Calculated properties

1. gallium monosulfide (GaS), 2D form, constrained to the GaSe lattice: PBEsol (remark: without LO-TO splitting) highest Γ-point phonon frequency 338 cm-1
2. InAlN2 in P3m1, -0.75% uniaxial strain along [0001]: PBEsol (remark: without LO-TO splitting) highest Γ-point phonon frequency 713 cm-1
3. hexagonal ordered Sn0.5Ge0.5 in No. 186, -1.2% [0001] uniaxial strain: LDA (remark: without LO-TO splitting) highest Γ-point phonon frequency 243 cm-1
4. orthorhombic ScNbSi2 in No. 31, -1.2% equibiaxial strain in (010): PBEsol (remark: without LO-TO splitting) highest Γ-point phonon frequency 442 cm-1
5. cubic Au3NbSe4 in No. 215: PBEsol (remark: without LO-TO splitting) highest Γ-point phonon frequency 257 cm-1
6. orthorhombic ScCuZn in No. 63: PBEsol (remark: without LO-TO splitting) highest Γ-point phonon frequency 238 cm-1
7. cubic MgLu in No. 221: r2SCAN (remark: without LO-TO splitting) highest Γ-point phonon frequency 235 cm-1
8. orthorhombic SnGe2SiO8 in No. 35: PBE (remark: without LO-TO splitting) highest Γ-point phonon frequency 805 cm-1
9. rhombohedral ordered Sn0.1Si0.9 in No. 160: GFN1-xTB (tight binding) (remark: without LO-TO splitting) highest Γ-point phonon frequency 467 cm-1
10. tetragonal Mg7La in No. 123, +2% equibiaxial strain in (001): PBEsol (remark: without LO-TO splitting) highest Γ-point phonon frequency 235 cm-1
11. delafossite copper indium oxide, +2.25% equibiaxial strain in (0001): PET-OMAD-S (machine-learned potential) (remark: without LO-TO splitting) highest Γ-point phonon frequency 643 cm-1 [experimental value: unstrained CuInO2 (3-layer polytype, R-3m): highest zone-centre phonon 678 cm⁻¹ (powder, Raman)]
12. monoclinic ordered HgS0.25Se0.75 in No. 6: PET-MAD-S 1.6+D3(BJ) (machine-learned potential) (remark: without LO-TO splitting) highest Γ-point phonon frequency 249 cm-1
13. orthorhombic ordered Ga0.2Al0.8Sb in No. 44, -0.75% equibiaxial strain in (100): PBEsol (remark: without LO-TO splitting) highest Γ-point phonon frequency 321 cm-1
14. zinc-blende GaSb in F-43m, +1.5% biaxial strain in the (110) plane: r2SCAN+SOC (remark: without LO-TO splitting) highest Γ-point phonon frequency 218 cm-1 [experimental value: unstrained GaSb (zinc blende, F-43m): highest zone-centre phonon 225.6 cm⁻¹ (Raman scattering)]
15. rhombohedral TlCu3O2 in No. 166: SevenNet-l3i5 (machine-learned potential) (remark: without LO-TO splitting) highest Γ-point phonon frequency 551 cm-1
16. double perovskite barium yttrium niobate, [110], [001] shear strain component = +5.4%: r2SCAN (remark: without LO-TO splitting) highest Γ-point phonon frequency 791 cm-1 [experimental value: unstrained Ba2YNbO6 (Fm-3m): highest zone-centre phonon 806 cm⁻¹ (powder, Raman)]